Crystal & Space group & System & measured & Method & Remark & Result \\
\hline
Cl3 N3 Ti1 & P-1, no. 2 & I at the Cl position (site 2 of 3), 1 in 12 & - & r2SCAN+D3(BJ) & - & cell length a 5.826 Å; mean shortest interatomic distance from the doping site 2.579 Å; relative change in volume per atom 4.659 % \\
ε-indium(II) selenide & P-6m2, no. 187 & Fe at the Se position (site 1 of 2), 25% Fe & - & r2SCAN+rVV10 & - & cell length a 3.892 Å; length of lattice vector c 15.97 Å; mean dopant-site bond length (CN = 3) 2.596 Å; relative change in volume per atom -11.05 % \\
Al2 Ga2 N3 P1 & R3m, no. 160 & - & - & DFT (r2SCAN) & - & cell length a 3.281 Å; length of lattice vector c 33.04 Å; theoretical density 4.307 g/cm^3; average distance from each atom to its closest neighbor 1.978 Å; minimum atomic pair distance r_min 1.892 Å \\
As2 Bi1 S3 Y6 & P-1, no. 2 & - & - & DFT (r2SCAN) & - & cell length a 4.080 Å; cell length b 8.167 Å; length of lattice vector c 9.100 Å \\
Ga1 In7 Se4 Te4 & Pm, no. 6 & P at the Te position (site 1 of 4), 1 in 8 & - & r2SCAN+D3(BJ) & - & cell length a 7.172 Å; cell length b 4.147 Å; length of lattice vector c 16.88 Å; mean dopant-site bond length (CN = 3) 2.501 Å; relative change in volume per atom -2.476 % \\
Zr3Ti3GeSi2 & P-62m & - & - & DFT (r2SCAN) & - & cell length a 7.068 Å; length of lattice vector c 3.696 Å; theoretical density 5.670 g/cm^3; average distance from each atom to its closest neighbor 2.683 Å; minimum atomic pair distance r_min 2.573 Å \\
wurtzite CdTe & P63mc & - & a = 4.572 Å (wurtzite), density = 5.9 g/cm³ (wurtzite, 300 K) & DFT (r2SCAN) & - & cell length a 4.632 Å; length of lattice vector c 7.597 Å; theoretical density 5.647 g/cm^3; average distance from each atom to its closest neighbor 2.839 Å; mean interatomic distance between cadmium and its 4 nearest neighbouring atoms 2.841 Å \\
niobium vanadium oxide (NbV3O10) & Pm, no. 6 & Ta at the vanadium position (site 1 of 3), 8.33% Ta & - & hybrid DFT (HSE06) & - & cell length a 4.231 Å; cell length b 3.634 Å; length of lattice vector c 11.89 Å; mean dopant-site bond length (CN = 5) 1.939 Å; relative change in volume per atom -0.635 % \\
AuBiO2 & C2/m & - & - & DFT (r2SCAN) & - & cell length a 12.12 Å; cell length b 3.595 Å; length of lattice vector c 6.749 Å \\
Sc2IrAl intermetallic & Fm-3m, no. 225 & Y at the Sc position, 1 in 16 & - & DFT (r2SCAN) & - & cell length a 6.600 Å; mean dopant-site bond length (CN = 8) 2.940 Å; relative change in volume per atom 1.418 % \\
Hf2In & P21/m & - & - & DFT (r2SCAN) & - & cell length a 4.146 Å; cell length b 4.454 Å; length of lattice vector c 7.356 Å; theoretical density 12.02 g/cm^3; average distance from each atom to its closest neighbor 3.043 Å; mean interatomic distance between hafnium and its 10 nearest neighbouring atoms 3.116 Å \\
Cs2PuO2Cl4 (dicesium plutonyl tetrachloride) & C2/m, no. 12 & N at the O position, 25% N & - & DFT-PBEsol & - & cell length a 12.26 Å; cell length b 7.330 Å; length of lattice vector c 6.020 Å; mean shortest interatomic distance from the doping site 1.710 Å; relative change in volume per atom -0.195 % \\
CaNiGa2 intermetallic & Cmcm, no. 63 & - & a = 4.058, b = 10.364, c = 6.959 Å (293 K, Guinier X-ray powder diffraction, on the paper's own axes) & DFT (r2SCAN) & - & cell length a 4.004 Å; cell length b 10.35 Å; length of lattice vector c 6.935 Å; theoretical density 5.508 g/cm^3; average distance from each atom to its closest neighbor 2.538 Å; minimum atomic pair distance r_min 2.441 Å \\
PtBiS & P213 & - & - & DFT (r2SCAN) & - & cell length a 6.354 Å; theoretical density 11.29 g/cm^3; average distance from each atom to its closest neighbor 2.592 Å; minimum atomic pair distance r_min 2.554 Å \\
Au7Zn & Fm-3m & - & - & DFT (r2SCAN) & - & cell length a 8.187 Å \\
TiIrCo6 & P4/mmm & - & - & DFT-PBEsol & - & cell length a 3.524 Å; length of lattice vector c 7.115 Å \\
Rb2Co2NiS4 & Fmmm & - & - & hybrid DFT (HSE06) & - & cell length a 5.871 Å; cell length b 9.934 Å; length of lattice vector c 14.18 Å \\
C4 Ge3 Si1 & Cm, no. 8 & P at the C position (site 3 of 3), 1 in 16 & - & DFT (r2SCAN) & - & cell length a 6.557 Å; cell length b 6.691 Å; length of lattice vector c 5.524 Å; mean shortest interatomic distance from the doping site 1.854 Å; relative change in volume per atom 3.783 % \\
hafnium germanide (Hf3Ge2) & P4/mbm, no. 127 & - & a = 7.06, c = 3.72 Å (U3Si2 type) & DFT (r2SCAN) & - & cell length a 7.111 Å; length of lattice vector c 3.708 Å \\
MnCoPdNi intermetallic & P42/mmc, no. 131 & - & - & DFT-PBEsol & - & cell length a 3.611 Å; length of lattice vector c 7.345 Å \\
Bi2O2Te (bismuth oxytelluride) & I4/mmm, no. 139 & As at the Te position, 1 in 5 & - & DFT (r2SCAN) & - & cell length a 3.958 Å; length of lattice vector c 12.89 Å; mean dopant-site bond length (CN = 22) 3.718 Å; relative change in volume per atom -0.750 % \\
Hf1 P2 S6 & Fdd2, no. 43 & - & - & DFT (r2SCAN) & - & cell length a 8.007 Å; cell length b 11.47 Å; length of lattice vector c 21.72 Å \\
As1 Ba2 Hg1 Sb1 & P21/m, no. 11 & - & - & hybrid DFT (HSE06) & - & cell length a 8.177 Å; cell length b 4.742 Å; length of lattice vector c 10.03 Å; theoretical density 5.996 g/cm^3; average distance from each atom to its closest neighbor 2.870 Å; conventional unit-cell parameter β 106.8 deg \\
HfS2Cl2 & - & I substituting for Cl in a sheet, 1 in 12 & - & hybrid DFT (HSE06) & - & cell length a 6.469 Å; cell length b 11.79 Å; vertical height h between the lowest and highest atoms 3.986 Å; mean dopant-site bond length (CN = 2) 2.949 Å; change in the in-plane area per atom 1.461 % \\
Mn2Fe3Co intermetallic & P3m1, no. 156 & Ru at the Co position, 1 in 6 & - & DFT-PBEsol & - & cell length a 3.952 Å; length of lattice vector c 4.840 Å; mean dopant-site bond length (CN = 8) 2.468 Å; relative change in volume per atom 0.975 % \\
Y2IrNi3 intermetallic & R-3m, no. 166 & Au at the Ir position, 1 in 4 & - & DFT (r2SCAN) & - & cell length a 5.072 Å; length of lattice vector c 12.88 Å; mean dopant-site bond length (CN = 6) 2.630 Å; relative change in volume per atom 1.131 % \\
niobium molybdenum silicide (Nb2MoSi2) & P4/mbm, no. 127 & W at the Mo position, 1 in 6 & - & DFT (r2SCAN) & - & cell length a 6.586 Å; length of lattice vector c 3.531 Å; mean dopant-site bond length (CN = 4) 2.595 Å; relative change in volume per atom -0.045 % \\
Ga1 P1 S1 Se3 & P1, no. 1 & Cl at the S position, 1 in 6 & - & hybrid DFT (HSE06) & - & cell length a 5.895 Å; cell length b 5.877 Å; length of lattice vector c 6.254 Å; mean dopant-site bond length (CN = 2) 2.591 Å; relative change in volume per atom 1.911 % \\
MgPt2Al2 intermetallic & Pmmn, no. 59 & - & - & DFT (r2SCAN) & doubtful: the k-mesh, or the interpolation on it, may be too coarse & cell length a 4.201 Å; length of lattice vector c 9.200 Å \\
CaPd2Zn2 & P4/mbm & - & - & DFT (r2SCAN) & - & cell length a 7.486 Å; length of lattice vector c 2.959 Å \\
TiCu2 intermetallic & Fd-3m, no. 227 & Sc at the Ti position, 1 in 8 & - & DFT (r2SCAN) & - & cell length a 6.899 Å; mean dopant-site bond length (CN = 16) 2.924 Å; relative change in volume per atom 1.405 % \\
Ge1 Si1 Ta2 V2 & P4mm, no. 99 & Sb at the Ge position, 1 in 4 & - & DFT (r2SCAN) & - & cell length a 3.592 Å; length of lattice vector c 7.054 Å; mean dopant-site bond length (CN = 9) 2.714 Å; relative change in volume per atom 2.297 % \\